Computed values

Compound & Space group & Case & Method & Remark & Result & experimental value \\
\hline
CuTiGe & Pnma & (010) surface, 9.5 Å film & hybrid DFT (HSE06) & doubtful: it includes the strain energy of another functional's geometry & surface formation energy 1.86 J/m^2 & - \\
Al3AsGa2P4 & Imm2 & - & hybrid DFT (HSE06) & - & enthalpy of formation -0.62 eV per atom & - \\
HfS3SeSn & Imm2 & (110) surface plane, 10.4 Å slab & DFT (LDA) & - & ionization energy 6.04 eV & - \\
GaInLi2Se4 & I-4 & silicon dopant on a gallium site, sublattice concentration 1/5 & BEEF-vdW & doubtful: it includes the strain energy of another functional's geometry & substitutional energy 1.82 eV & - \\
Hf2IrSi2 & Immm & (100) surface plane, 7.5 Å slab & DFT (PBEsol) & - & surface formation energy 2.72 J/m^2 & - \\
titanium trialuminide & I4/mmm & iron dopant on an aluminum site (site 2 of 5), 8.33% Fe doping & hybrid DFT (HSE06) & - & average DOS within approximately ±0.4 eV of the Fermi level 0.329 states/eV per atom; spin polarisation near the Fermi level 9.29 %; M_tot per cell 2.28 μ_B; highest spin moment of any atom 3.186 μ_B & - \\
FeO6RuSr & P312 & - & PET-OMat-S (machine-learned potential) & - & atomic volume 14.0 Å³/atom & - \\
Ir3MoZr4 & I4/mmm & neutral iridium-on-zirconium antisite, simulation box of 32 atoms & vdW-DF2 & - & average DOS within approximately ±0.4 eV of the Fermi level 0.613 states/eV per atom & - \\
AgCoY2 & P4/mmm & (110) surface plane, 4.7 Å slab & hybrid DFT (HSE06) & doubtful: it includes the strain energy of another functional's geometry & surface formation energy 1.16 J/m^2 & - \\
AsGaSiTe & P3m1 & sheet, 1-layer & rev-vdW-DF2 & - & enthalpy of formation -0.08 eV per atom & - \\
BaIn2Ga & Amm2 & (010) surface, 5.0 Å film & hybrid DFT (HSE06) & - & average DOS within approximately ±0.2 eV of the Fermi level 0.484 states/eV per atom & - \\
strontium orthostannate & Cmce & (110) surface plane, 5.2 Å slab & hybrid DFT (HSE06) & - & calculated energy gap 3.63 eV & bulk Sr2SnO4 (Cmce): optical gap 4.6 eV (roughly, at an unstated temperature, by optical absorption) \\
Hf2MoN2Ti & Amm2 & - & DFT (r2SCAN) & - & cell length a 3.159 Å; unit-cell edge length b 7.484 Å; lattice constant c 6.963 Å & - \\
CuMg4O5 & I4/mmm & (110) surface plane, 4.2 Å slab & HSEsol & - & highest spin moment of any atom 0.743 μ_B & - \\
SrAu2Ga2Sn & - & (11-20) film, about 9 Å thick, with Cd for the outermost Au & OFR2 & - & average DOS within approximately ±0.2 eV of the Fermi level 0.403 states/eV per atom & - \\
LiSnS2 & R-3m & (10-10) surface, 6.5 Å film & DFT (LDA) & doubtful: it includes the strain energy of another functional's geometry & surface formation energy 0.52 J/m^2 & - \\